{"formula": "MoPt", "sg": "Pmma", "xc": "linear response in PBEsol", "electron-phonon coupling constant λ": 0.51}
{"formula": "K4HgP2", "sg": "R-3m", "xc": "r2SCAN+rVV10", "V/N [Å³/atom]": 35.0, "observed": "volume 35.78 Å³/atom (diffraction)"}
{"formula": "Sb(OH)F2", "sg": "Cc", "xc": "r2SCAN, static, by perturbation theory", "d_powder(ω = 0) [pm/V]": 1.84, "maximum static SHG coefficient for parallel polarizations [pm/V]": 2.88}
{"formula": "Sn3Se2S4", "sg": "P-3m1", "xc": "HSE06", "calculated direct gap Eg^dir [eV]": 1.39}
{"formula": "Sc4SnN3", "sg": "P3m1", "xc": "r2SCAN", "heat of formation [eV atom⁻¹]": -1.78}
{"formula": "RbN4Br", "sg": "P4/mmm", "xc": "r2SCAN+rVV10", "magnetization M [Bohr magnetons per atom]": 0.00}
{"formula": "YI", "sg": "R-3m", "xc": "r2SCAN+rVV10", "mass density [g cm⁻³]": 5.06, "decomposition energy ΔEd (compound minus competing phases) [meV/atom]": 23, "cohesive energy [eV atom⁻¹]": 3.99, "N(EF) [per eV per atom]": 0.56}
{"formula": "Ni2Po2Cl", "sg": "R-3m", "xc": "phonons alone in r2SCAN, at 300 K", "electron mean free path λ at 300 K (r2SCAN) [nm]": 8.1}
{"formula": "LaGa2", "sg": "P6/mmm", "xc": "r2SCAN", "electron-phonon resistivity at 300 K [μΩ cm]": 53.5}
{"formula": "P4O7S", "sg": "P21/m", "xc": "r2SCAN+rVV10", "heat of formation [eV atom⁻¹]": -1.73}
{"formula": "Ti6AgCd", "sg": "Pm-3", "xc": "r2SCAN", "magnetization M [Bohr magnetons per atom]": 0.00}
{"formula": "Hf2NbHS6", "sg": "R3m", "xc": "r2SCAN+rVV10", "V/N [Å³/atom]": 19.3}
{"formula": "Na6MgCH4I8", "sg": "F-43m", "xc": "r2SCAN", "orientation-averaged dn/dp [10⁻³ per GPa]": 29.96, "largest stress-optical coefficient [per TPa]": 0.86, "highest AO figure of merit for longitudinal acoustic waves [10⁻¹⁵ s³/kg]": 15.46, "Brillouin figure (n⁷p²/ρv)_max [10⁻⁹ m² s/kg]": 181.3}
{"formula": "MgHCl", "sg": "P4/nmm", "xc": "rev-vdW-DF2", "heat of formation [eV atom⁻¹]": -1.04}
{"formula": "KBa4Nb3S12", "sg": "P-1", "xc": "r2SCAN", "heat of formation [eV atom⁻¹]": -1.74}
{"formula": "ZnBe2I4Br2", "sg": "Ibam", "xc": "r2SCAN+rVV10", "largest principal effective mass of holes [mₑ]": 34.48, "VB1–VB2 splitting at the VBM [eV]": 0.14, "closest approach in energy of the next band to the lowest conduction band in the vicinity of the CBM [eV]": 0.41, "minimum energy spacing between the highest and second-highest valence bands near the band edge [eV]": 0.00, "energy separation between the CBM and the opposite-spin conduction band edge [eV]": 0.00, "abs(Ev↑ − Ev↓) [eV]": 0.00}